Calculated properties

According to HSE06+D3(BJ), Sn₄TiS₄Se₆ in P3m1 (at 1 GPa) has a cell volume per atom of 22.2 A^3/atom.

In the lab, PtSi (Pnma) shows a volume of 14.79 Å³/atom (diffraction). At the hybrid DFT (HSE06) level, MnP-type PtSi shows a cell volume per atom of 14.9 A^3/atom.

Experimentally, FePt (P4/mmm) has a volume of 13.70 Å³/atom (diffraction). According to OFR2, FePt in Amm2 has a cell volume per atom of 13.7 A^3/atom.

At the PET-MAD-S 1.6+D3(BJ) (machine-learned potential) level, Na₂LiP in P6₃/mmc shows a cell volume per atom of 19.3 A^3/atom.

At the MS2 level, Ta3In in P4/mmm (+1.2% biaxial strain in the (100) plane) shows a cell volume per atom of 18.6 A^3/atom.

According to MACE-MPA-0 (machine-learned potential), CaAl₂B₂O₇ in R32 has a cell volume per atom of 13.5 A^3/atom.

At the DFT (PBEsol) level, PdCo₈ in I4/mmm (+2% equibiaxial strain in (001)) shows a cell volume per atom of 11.1 A^3/atom.

At the DFT (r2SCAN) level, Nb₂W in C2/m shows a cell volume per atom of 17.2 A^3/atom.

According to hybrid DFT (HSE06), ZnPbP2 in I-42d (+3% biaxial strain in the (001) plane) has a cell volume per atom of 24.6 A^3/atom.

At the DFT (LDA) level, AuCoS₂ in R3̄m shows a cell volume per atom of 15.9 A^3/atom.

According to DFT (r2SCAN), Sr₂ZnAgP₂ in P6̄m2 has a cell volume per atom of 23.1 A^3/atom.

At the MACE-MPA-0+D3(BJ) (machine-learned potential) level, MgCd₂Zn₂Se₅ in Imm2 shows a cell volume per atom of 25.8 A^3/atom.